Computed values

LDA gives wurtzite AlN with La on 33.3% of the cation sites ((0001) film at -1% biaxial strain, one quasi-random Al32La16N48 cell) (remark: not checked against measurements) a unit-cell parameter a of 3.314 Å and a lattice constant c of 5.396 Å.
r²SCAN gives wurtzite ZnO with Li on 25% of the cation sites and In on 25% of the cation sites (stress-free, one quasi-random Zn24Li12In12O48 cell) (remark: not checked against measurements) a unit-cell parameter a of 3.324 Å and a lattice constant c of 5.115 Å.
GGA-PBEsol predicts that Y-doped rocksalt Zn0.67Mg0.33O with Y on 4.17% of cation sites and charge-compensating cation vacancies on 2.08% (no applied stress, one SQS realization with cell contents Zn29Mg16Y2O48) (remark: not checked against measurements) has a unit-cell parameter a of 4.277 Å.
GGA-PBEsol gives wurtzite Al0.75Sc0.25N with O on 6.25% of the anion sites and compensating vacancies on 2.08% of the cation sites ((0001) film at -1% biaxial strain, one quasi-random Al35Sc12N45O3 cell) (remark: not checked against measurements) a unit-cell parameter a of 3.196 Å and a lattice constant c of 5.044 Å.
GGA-PBEsol gives AuCd-type MoIr an a-axis lattice constant of 4.4115 Å, a unit cell dimension b of 2.7468 Å and a lattice parameter c of 4.7935 Å. In experiments on it, a = 4.429, b = 2.752, c = 4.804 Å (polycrystal, X-ray powder diffraction, on the paper's own axes).
r²SCAN gives polar Pca2₁ ZrO2 containing Mg on 3.12% of cation sites together with compensating O-site vacancies on 1.56% of O sites ((111) film, -2% epitaxial strain, one Zr31MgO63 SQS supercell) (remark: not checked against measurements) a unit-cell parameter a of 5.232 Å, a cell length b of 5.042 Å and a lattice constant c of 5.075 Å.
r²SCAN+rVV10 predicts that rutile TiO2 with 2 Sc_Ti and 2 H_i per 8-f.u. cell (lowest-energy configuration found, relaxed to zero stress, space group P1, parent rutile axes with a ≤ b) (remark: not checked against measurements) has a cell parameter a of 4.571 Å, a unit-cell dimension b of 4.764 Å, a lattice parameter c of 3.022 Å, a Vf.u. of 32.90 Å³ and a maximum deviation of the cell angles from 90° of 0.4 deg.
r²SCAN+rVV10 predicts that the (10-10)-plane 180° domain wall of wz-Al0.167Ga0.833N (zigzag IDB*, single disorder realization, 216 sites) has a single-domain lattice parameter a of 3.164 Å and a cell length c (monodomain) of 5.145 Å.
LDA gives rutile TiO2 with 1 Ca for Ti and 2 F for O in 8 formula units (lowest arrangement found, stress-free, space group P1, the ideal rutile cell's axes a ≤ b) (remark: not checked against measurements) a cell parameter a of 4.601 Å, a unit-cell dimension b of 4.622 Å, a lattice parameter c of 2.995 Å, a Vf.u. of 31.85 Å³ and a maximum deviation of the cell angles from 90° of 0.7 deg.
r²SCAN gives Zn-Hf co-doped wurtzite AlN with 8.33% Zn and 8.33% Hf on the cation sites ((0001) film, +3% epitaxial strain, one Al40Zn4Hf4N48 SQS supercell) (remark: not checked against measurements) a unit-cell parameter a of 3.261 Å and a lattice constant c of 4.900 Å.
r²SCAN+rVV10 predicts that Zn-Zr co-doped wurtzite Al0.75Sc0.25N with 2.08% Zn and 2.08% Zr on the cation sites (no applied stress, one SQS realization with cell contents Al34Sc12ZrZnN48) (remark: not checked against measurements) has a unit-cell parameter a of 3.232 Å and a lattice constant c of 5.016 Å.
r²SCAN+rVV10 gives cation-codoped polar orthorhombic HfO2 containing La (6.25% of cation sites) and Mo (3.12% of cation sites) (no applied stress, one SQS realization with cell contents Hf29La2MoO64) (remark: not checked against measurements) a unit-cell parameter a of 5.265 Å, a cell length b of 5.062 Å and a lattice constant c of 5.082 Å.
GGA-PBEsol gives a (100)-oriented anatase TiO2/HfO2 superlattice (1 and 1 cation planes in turn, stress-free, space group P21/m, the ideal anatase cell's axes) (remark: not checked against measurements) a cell parameter a of 3.912 Å, a unit-cell dimension b of 3.867 Å, a lattice parameter c of 10.019 Å, a Vf.u. of 37.88 Å³ and a maximum deviation of the cell angles from 90° of 1.8 deg.
LDA gives layered hexagonal phase of AlN containing calcium at 8.33% and hafnium at 8.33% of the cation sites, constrained to stay flat (no applied stress, one SQS realization with cell contents Al40Ca4Hf4N48) (remark: not checked against measurements) a unit-cell parameter a of 3.364 Å and a lattice constant c of 4.242 Å.
LDA gives rutile TiO2 with 1 Ba for Ti and 2 Ta for Ti in 16 formula units (lowest arrangement found, stress-free, space group P1, the ideal rutile cell's axes a ≤ b) (remark: not checked against measurements; the rutile cell is partly reconstructed; the rutile cell can't hold a distortion that may lower it) a cell parameter a of 4.612 Å, a unit-cell dimension b of 4.653 Å, a lattice parameter c of 3.009 Å, a Vf.u. of 32.27 Å³ and a maximum deviation of the cell angles from 90° of 1.3 deg.
LDA gives ZB Ga0.75Sc0.25N containing 16.7% aluminum (cation basis) (no applied stress, one SQS realization with cell contents Ga28Sc12Al8N48) a unit-cell parameter a of 4.524 Å.
GGA-PBEsol gives lanthanum-doped wurtzite Al0.67Sc0.33N (8.33% of cation sites) ((0001) film, -2% epitaxial strain, one Al28Sc16La4N48 SQS supercell) (remark: not checked against measurements) a unit-cell parameter a of 3.267 Å and a lattice constant c of 5.194 Å.
r²SCAN+rVV10 gives wurtzite Al0.75Sc0.25N with Y on 16.7% of the cation sites ((0001) film at 0% biaxial strain, one quasi-random Al28Sc12Y8N48 cell) (remark: not checked against measurements) a unit-cell parameter a of 3.352 Å and a lattice constant c of 5.059 Å.
LDA predicts that B-doped layered hexagonal GaN (16.7% of cation sites, layers held flat) (εxx = εyy = 0% referred to the wurtzite phase's (0001) plane, one SQS realization, Ga40B8N48) (remark: not checked against measurements) has a unit-cell parameter a of 3.049 Å and a lattice constant c of 5.279 Å.
RPBE gives B2 TiOs (space group Pm-3m, #221) an a-axis lattice constant of 3.111 Å. Experiment gives TiOs (Pm-3m) a = 3.077 Å (B2).
GGA-PBEsol predicts that polar orthorhombic (Pca21) Hf0.5Zr0.5O2 with Gd on 6.25% of the cation sites and compensating vacancies on 1.56% of the O sites ((001) film at +3% biaxial strain, one quasi-random Hf15Zr15Gd2O63 cell) (remark: not checked against measurements) has a unit-cell parameter a of 5.417 Å, a cell length b of 5.204 Å and a lattice constant c of 5.002 Å.
r²SCAN+rVV10 gives erbium-doped wurtzite AlN (8.33% of cation sites) (no applied stress, one SQS realization with cell contents Al44Er4N48) (remark: not checked against measurements) a unit-cell parameter a of 3.163 Å and a lattice constant c of 5.018 Å.
GGA-PBEsol predicts that zincblende GaN with 6.25% Zr and 2.08% charge-compensating vacancies on the cation sublattice (no applied stress, one SQS realization with cell contents Ga44Zr3N48) (remark: not checked against measurements) has a unit-cell parameter a of 4.529 Å.
r²SCAN+rVV10 gives rutile TiO2 with 2 Al for Ti and 1 O vacancy in 16 formula units (lowest arrangement found, (101) film clamped to the lattice of RuO2, space group P1, the ideal rutile cell's axes) (remark: not checked against measurements; the rutile cell can't hold a distortion that may lower it; for one orientation of the dopants) a cell parameter a of 4.597 Å, a unit-cell dimension b of 4.466 Å, a lattice parameter c of 2.951 Å, a Vf.u. of 30.29 Å³ and a maximum deviation of the cell angles from 90° of 1.0 deg.
r²SCAN+rVV10 gives Al0.83Sc0.17N in the layered hexagonal phase constrained flat, with anion-site O at 12.5% and compensating cation vacancies at 4.17% of cation sites (no applied stress, one SQS realization with cell contents Al38Sc8N42O6) (remark: not checked against measurements) a unit-cell parameter a of 3.360 Å and a lattice constant c of 4.194 Å.
GGA-PBEsol predicts that rock salt Al0.83Sc0.17N with compensating vacancies on 2.08% of the cation sites and compensating vacancies on 2.08% of the N sites (no applied stress, one SQS realization with cell contents Al39Sc8N47) has a unit-cell parameter a of 4.139 Å.
GGA-PBEsol predicts that Pca2₁ HfO2 with 6.25% Ce on the cation sites ((001) film, -3% epitaxial strain, one Hf30Ce2O64 SQS supercell) (remark: not checked against measurements) has a unit-cell parameter a of 5.090 Å, a cell length b of 4.894 Å and a lattice constant c of 5.182 Å.
r²SCAN gives wurtzite AlN with Ca on 4.17% of the cation sites and Ge on 4.17% of the cation sites (stress-free, one quasi-random Al44Ca2Ge2N48 cell) (remark: not checked against measurements) a unit-cell parameter a of 3.135 Å and a lattice constant c of 5.018 Å.
r²SCAN+rVV10 predicts that SrHfO3 perovskite (2 Sc_Hf + 1 O vacancy per 8 f.u.) (lowest-energy configuration found, zero stress, space group Pm, pseudocubic axes with a ≤ b ≤ c) (remark: not checked against measurements) has a cell parameter a of 4.061 Å, a unit-cell dimension b of 4.070 Å, a lattice parameter c of 4.079 Å, a Vf.u. of 67.42 Å³, a mean metal–anion–metal bridging angle between octahedra of 158.0 deg and a maximum deviation of the cell angles from 90° of 0.2 deg.
HSE predicts that wurtzite Al0.67Sc0.33N with 8.33% Be on the cation sublattice and 8.33% O on the anion sublattice (no applied stress, one SQS realization with cell contents Al28Sc16Be4N44O4) (remark: not checked against measurements) has a unit-cell parameter a of 3.258 Å and a lattice constant c of 4.949 Å.
LDA gives Zn-Ti co-doped wurtzite AlN with 8.33% Zn and 8.33% Ti on the cation sites ((0001) film, +3% epitaxial strain, one Al40Zn4Ti4N48 SQS supercell) (remark: not checked against measurements) a unit-cell parameter a of 3.213 Å and a lattice constant c of 4.823 Å.
r²SCAN+rVV10 gives polar Pca2₁ HfO2 containing Ca on 6.25% of cation sites together with compensating O-site vacancies on 3.12% of O sites ((111) film, -2% epitaxial strain, one Hf30Ca2O62 SQS supercell) (remark: not checked against measurements) a unit-cell parameter a of 5.197 Å, a cell length b of 4.986 Å and a lattice constant c of 5.057 Å.